BiCoGaO<sub>6</sub> in P312 by r2SCAN+U+rVV10 → volume 10.5 Å³ per atom
Ca2Co12P7 in P-6 by r2SCAN → density 6.72 g/cm³, energy above competing phases -25 meV/atom, cohesive energy 4.66 eV/atom, states at Fermi level 0.23 per eV per atom
LiWO<sub>2</sub> in C2/c by r2SCAN+U → volume 9.8 Å³ per atom
K<sub>3</sub>SbTe<sub>4</sub> in I-43m by r2SCAN+rVV10 → net moment 0.00 μB per atom
Hf<sub>3</sub>Fe<sub>3</sub>Ga<sub>2</sub>Ge in P-62m by r2SCAN → bulk modulus 134 GPa
C15 ScCo<sub>2</sub>, spin-unpolarized by r2SCAN → volume 13.0 Å³ per atom [measured: ScCo2 (Fd-3m): volume 13.63 Å³/atom (diffraction)]
MoSi(210) surface in P2<sub>1</sub>3 by r2SCAN → work function 4.50 eV
ZrTaN<sub>3</sub> in Pba2 by r2SCAN → net moment 0.00 μB per atom